Calculated properties

GaMnSi in I4/mmm, -2% biaxial strain parallel to (001) / r2SCAN meta-GGA / calculated energy band gap: 0.00 eV
AsBa₄BrClRh in P2/m / r2SCAN meta-GGA / calculated energy band gap: 1.08 eV
Cu7Ge in Fm-3m / r2SCAN+SOC / calculated energy band gap: 0.00 eV
GeMgSr in Pnma / HSE12 / calculated energy band gap: 0.55 eV
CdMg₂O₃ in P-3m1 / WC / calculated energy band gap: 2.06 eV
defect stannite zinc gallium selenide, lattice fixed to that of ZnAl₂Se₄ / LC-ωPBE / calculated energy band gap: 6.63 eV [measured: unstrained ZnGa2Se4 (defective stannite, I-42m): band gap = 2.32 eV (single crystal, 298 K, optical absorption)]
HfNbTe₆Zr in P3m1 / BEEF-vdW / calculated energy band gap: 0.00 eV
Fe₂IrPb₄RuSr₂ in C222 / optB88-vdW / calculated energy band gap: 0.00 eV
SiTaTi in Cmcm / HSEsol+SOC / calculated energy band gap: 0.00 eV
Sr2HgO2Cl2 in C2/m / evGW@r2SCAN / calculated energy band gap: 6.34 eV
Cu₂In₃PdY₃ in P-62m / HISS / calculated energy band gap: 0.00 eV
CaF2-type cobalt disilicide, shear strain of +2.25% between the [110] and [001] directions / HSE03 / calculated energy band gap: 0.00 eV
AuBa₂InO₄ in P4/mmm / DD-r2SCANH / calculated energy band gap: 3.49 eV
Cl₄GaIn₂Na in P2/m / evGW0@PBEsol / calculated energy band gap: 2.34 eV
InLuO₈W₂ in P-3m1 / r2SCAN+rVV10 / calculated energy band gap: 4.51 eV
Ta3Nb5Pt2 in Amm2, +2.4% shear strain between [010] and [100] / HISS / calculated energy band gap: 0.00 eV
Al₃Ga₄Sb₇ in R3m / HSE06 hybrid DFT / calculated energy band gap: 1.09 eV
2H-silver aluminum oxide / AM05 / calculated energy band gap: 1.52 eV [measured: AgAlO2 (Pna21): band gap = 2.83 eV]
H₂NiTi₂ in I4/mmm / WC / calculated energy band gap: 0.00 eV
CdCu₂O₃ in Pmmn / DFT (PBEsol) / calculated energy band gap: 0.00 eV
AsBiSe₂Zr₂ in Cm / OFR2 / calculated energy band gap: 0.00 eV
BiCaI₆K in P312, ε_biax = +1.6% in the (0001) plane, all other strains zero / DD-RSH-CAM / calculated energy band gap: 4.58 eV
AgCdLaP₂ in P3m1 / r2SCAN meta-GGA / calculated energy band gap: 0.97 eV
AsGa₄In₂N₂Sb₃ in P1 / DFT (PBEsol) / calculated energy band gap: 0.00 eV
AlPOS3 in P1 / B3PW91 / calculated energy band gap: 4.58 eV
Mg2CdZnO4 in P-4m2, +0.5% uniaxial strain along [001] / r2SCAN meta-GGA / calculated energy band gap: 1.83 eV
Cu₂Mg₃Rh in P4/mmm / HSE06 hybrid DFT / calculated energy band gap: 0.00 eV
H₃Li₂Rb in Immm / HSE06 hybrid DFT / calculated energy band gap: 3.75 eV
BrCl₅CsTiTl in Imm2 / HSE06 hybrid DFT / calculated energy band gap: 3.15 eV
Al₂As₃Ga in C222₁ / HSE06 hybrid DFT / calculated energy band gap: 2.08 eV
Ir₅Ni in P4/mmm, -2% biaxial strain parallel to (110) / HSE06 hybrid DFT / calculated energy band gap: 0.00 eV
AsGa₃InNP₂ in Pmm2 / evGW0@r2SCAN / calculated energy band gap: 0.69 eV